Computed values

formula; symmetry; system; method; remark; result; experiment
Co₈Pt₃; C2/m, #12; -; EAM (force field); -; lowest optical phonon at the zone centre (negative if imaginary) 60.72 cm⁻¹; -
CoPt₇; Fm3̄m, #225; (001)-plane biaxial strain: -1%; HISS; -; "spin polarisation near the Fermi level -30.37 %; largest spin moment on one atom 2.545 μB"; -
Mg₅Se₄Te; I4/m, #87; -; PET-OMAD-S+D3(BJ) (machine-learned potential); without LO-TO splitting; top optical phonon 299 cm-1; -
Ga₄AlBAs₆; P3m1, #156; using the Ga₄AlBP₆ cell parameters; r2SCAN; -; "elastic constant C33 243.9 GPa; elastic constant C44 45.56 GPa; Poisson's ratio (Hill average) 0.317; longitudinal speed of sound in a polycrystal 5.989 km/s; transverse speed of sound in a polycrystal 3.100 km/s; elastic Debye temperature 388.0 K"; -
CsRbPtH₄; I4̄m2, #119; -; PBEsol; -; volume 22 Å³/atom; -
PtCuPTe₂; Cmc2₁, #36; -; WC; -; density of states within about 0.2 eV of the Fermi level 0.250 states/eV per atom; -
RbAuC2; P4/mmm; -; rSCAN; -; calculated band gap 2.3 eV; -
Na2FeC5N6H4O3; Pnnm; -1% biaxial strain in the (001) plane; HSE06; -; "calculated smallest direct gap 4.028 eV; hole mass (harmonic mean over directions) 4.395 m_e"; unstrained Na2FeC5N6H4O3 (Pnnm): optical gap 2.45 eV (single crystal, along a, 100 K, polarized absorption)